SevenNet-l3i5 (machine-learned potential) predicts that scotlandite (lead sulphite) (+2.4% shear strain between [010] and [100]) has a total energy per atom referenced to zero strain of 0.169 meV/atom and a shearing stress of 0.182 GPa.
r²SCAN+D3(BJ) gives SnBr2I2 (C2/c, monoclinic) (at 0.5 GPa) an a of 13.18 Å, a b-axis length of 5.868 Å, a lattice constant c of 11.24 Å, a density ρ of 4.532 g/cm^3, a mean nearest-neighbor separation of 2.550 Å and a d_min(Sn–first shell) of 2.474 Å. Measurements on SnBr2I2 (phase not stated) at ambient pressure find a density of 3.63 g/cm³.
PET-MAD-S 1.6 (machine-learned potential) gives the Nb-Ru-Al compound NbRu4Al3 (I4/mmm, tetragonal) a speed of sound (shear waves, polycrystal) of 3.562 km s⁻¹ and a Debye characteristic temperature from elastic data of 490.2 K.
r²SCAN+SOC predicts that kotulskite (PdTe) (P63/mmc) (+0.75% shear strain between [1-100] and [0001]) has an electronic density of states near the Fermi level (within about 0.2 eV) of 0.492 states/eV per atom, an average electron speed at the Fermi level of 5.515 10⁵ m/s, a total energy per atom referenced to zero strain of 0.053 meV/atom and a shearing stress of 0.128 GPa.
r2SCAN gives hafnium palladium phosphide (Hf2PdP) (Cmcm, orthorhombic) a density ρ of 11.07 g/cm^3, a mean nearest-neighbor separation of 2.571 Å, an a of 3.485 Å, a b-axis length of 17.08 Å, a lattice constant c of 4.981 Å and an average distance from the P site to its 6 nearest neighbors of 2.541 Å.
PBEsol gives Y2Zr6SO (Fm-3m) (on the lattice of Sc2Zr6SO) an electronic density of states near the Fermi level (within about 0.2 eV) of 0.723 states/eV per atom.
r²SCAN+rVV10 gives indium aluminum sulfide (InAlS2) (I4/mcm, tetragonal) an electronic density of states near the Fermi level (within about 0.2 eV) of 0.028 states/eV per atom.
PBEsol predicts that lanthanum copper antimonide (LaCuSb) (P63/mmc, hexagonal) has an electronic density of states near the Fermi level (within about 0.4 eV) of 0.244 states/eV per atom, an arithmetic mean of the Voigt and Reuss shear moduli of 47.86 GPa, an isotropic Young's modulus in the Voigt–Reuss–Hill (VRH) scheme of 119.0 GPa, an elastic stiffness constant C11 of 146.3 GPa, an elastic stiffness constant C12 of 45.75 GPa and an elastic stiffness constant C13 of 54.58 GPa.
PBEsol gives LaZn2GeSb (P4/nmm, tetragonal) an electronic density of states near the Fermi level (within about 0.2 eV) of 0.390 states/eV per atom.
TM predicts that Sc4C (Cmce) has an electronic density of states near the Fermi level (within about 0.2 eV) of 1.548 states/eV per atom.
LDA gives Ga2TeS (P4/mmm, tetragonal) (at 1 GPa) an average volume per atom of 20.6 Å³/atom.
HSE06+D3 gives C10H12N2O4 (P-1, triclinic) an average volume per atom of 8.7 Å³/atom. Experimentally, it has a volume of 9.23 Å³/atom (294 K, diffraction).
PBEsol gives bismuth cobaltate (BiCoO3) (R3m, rhombohedral) an electronic density of states near the Fermi level (within about 0.2 eV) of 0.696 states/eV per atom, a spin polarization near the Fermi level of -69.25 % and a largest atomic spin magnetic moment of 1.208 μB. Measurements on BiCoO3 (tetragonal, P4mm) find an ordered moment of 3.24 μB (for Co).
PBEsol gives RbKPb2As2 (P3m1) a lowest optical-branch frequency at the BZ center (negative for an imaginary mode) of 27.48 1/cm.
rVV10 gives C4H4O2 (P21) (at 1.5 GPa) an average volume per atom of 9.0 Å³/atom. When C4H4O2 (P21) at ambient pressure is measured, the volume is 10.67 Å³/atom (226 K, diffraction).
r2SCAN predicts that Ca2LaYMg4Si4 (C2/m) has an electronic density of states near the Fermi level (within about 0.4 eV) of 0.332 states/eV per atom.
AM05 predicts that nickel orthogermanate (Ni2GeO4) (Fd-3m, cubic) (at 2.5 GPa) has a net magnetization of 0.57 μB/atom.
r2SCAN predicts that Y4SiGeS2 (Cmmm, orthorhombic) has an average volume per atom of 23.3 Å³/atom.
LDA gives tungsten tantalum sulfide (WTa3S8) (P-6m2, hexagonal) (remark: doubtful: it includes the strain energy of another functional's geometry) an enthalpy of formation of -1.16 eV atom⁻¹.
HSE06 gives zirconium hafnium nitride (ZrHf2N) (P4/nmm, tetragonal) a computed band gap of 0.00 eV.
HSE06+D3(BJ) predicts that 1T-VS2 (P-3m1) (at 3 GPa) has a computed band gap of 0.00 eV.
HSE06+D3 predicts that SnH3Cl (Cmc21, orthorhombic) has a computed band gap of 5.71 eV.
EAM (force field) gives the Co-Ni-Cu-Al compound Co2Ni2CuAl5 (P2/m, monoclinic) an arithmetic mean of the Voigt and Reuss shear moduli of 22.08 GPa, an isotropic Young's modulus in the Voigt–Reuss–Hill (VRH) scheme of 61.66 GPa, a Poisson's ratio (Voigt–Reuss–Hill average) of 0.396, a v_L (polycrystal) of 4.862 km s⁻¹, a speed of sound (shear waves, polycrystal) of 2.018 km s⁻¹ and a Debye characteristic temperature from elastic data of 287.0 K.
PBEsol predicts that AuPbTeF (P4/nmm) (on the lattice of AgPbTeF) has a computed band gap of 0.32 eV.